We ran PBE on triclinic W6Ta in P-1, no. 2 and found that its calculated energy band gap is 0.00 eV.
We ran PBEsol on body-centered tetragonal In and found that its atomic volume is 25.6 Å³/atom. Measurements on it find a volume of 26.02 Å³/atom (diffraction).
When a neutral aluminum vacancy (site 2 of 4) in orthorhombic TiMoAl4 in Amm2, no. 38 ((010) biaxial strain ε = -1% (indexed on the ordered crystal's axes), 36 atoms per cell) is calculated with PBEsol, the average outward displacement of the defect's nearest neighbors is -0.041 angstrom and the maximum displacement of a host atom from its unrelaxed position is 0.162 angstrom.
When tellurium replacing arsenic in orthorhombic InAs in Cmc2_1, no. 36 (6.25% Te doping, +1.2% biaxial strain in the (11-20) plane) is calculated with LDA, the unit-cell parameter a is 4.257 angstrom, the cell length b is 7.464 angstrom, the c-axis lattice parameter is 7.085 angstrom, the doped-site bond distance d_avg, averaged over the 4 nearest neighbours is 2.871 angstrom and the change in average atomic volume is 1.516 %.
When neutral nickel on the sulfur site in tetragonal Ni2TlS2 in I4/mmm, no. 139 (25 atoms per supercell, pure elements as reference) is calculated with SevenNet-0 (machine-learned potential), the E_form is 1.60 eV.
We ran PBE+D3(BJ) on monoclinic Ga8Se7S in Cm, no. 8 and found that its calculated energy band gap is 0.86 eV.
We ran PET-OMat-S (machine-learned potential) on neutral lithium at an interstitial site in hexagonal diamond Si in P6_3/mmc, no. 194 (48 atoms per supercell, pure elements as reference) and found that its E_form is 0.02 eV.
We ran PBEsol on Mo2WO9 in P-3m1 and found that its density is 5.276 g/cm3, its nearest-neighbor distance averaged over all atoms is 1.895 angstrom, its unit-cell parameter a is 5.364 angstrom, its c-axis lattice parameter is 6.566 angstrom, its average nearest-neighbor distance around W (CN = 6) is 1.900 angstrom and its average nearest-neighbor distance around Mo (CN = 6) is 1.894 angstrom.
When cubic V12FeCoNi2 in Fm-3, no. 202 is calculated with PET-OMat-S (machine-learned potential), the E_f is -0.17 eV atom⁻¹.
We ran MS2 on selenium replacing iodine in rhombohedral CsICl2 in R-3m, no. 166 (1-in-8 replacement) (remark: doubtful: it includes the strain energy of another functional's geometry) and found that its substitutional energy is 1.46 eV.
We ran HSE06+D3(BJ) on triclinic Sb4Se2STe3 in P1, no. 1 and found that its calculated energy band gap is 0.35 eV.
When hafnium replacing yttrium in tetragonal Y2CaSe4 in I4_1/amd, no. 141 (1-in-8 replacement) is calculated with PBE, the unit-cell parameter a is 8.459 angstrom, the c-axis lattice parameter is 11.93 angstrom, the doped-site bond distance d_avg, averaged over the 6 nearest neighbours is 2.725 angstrom and the change in average atomic volume is -1.846 %.
When monoclinic Ga7AlSb2PAs5 in Pm, no. 6 is calculated with PBE (remark: doubtful: it includes the strain energy of another functional's geometry), the formation energy referenced to the Pm phases of Ga7AlP3As5 and Ga7AlSb3As5 is 11.74 meV per atom.
When the (11-20) surface of KScO2 in R-3m (6.4 Å film) is calculated with HSE06, the calculated direct band gap is 3.891 eV.
When neutral aluminum on the selenium site in a sheet of Al2SeS (36 atoms per supercell, pure elements as reference) is calculated with revPBE+D3(BJ) (remark: doubtful: it includes the strain energy of another functional's geometry), the E_form is 4.20 eV.
We ran RPBE on TaNbMo2Ir4Si4 in Pm and found that its magnetic moment per atom is 0.07 μB per atom.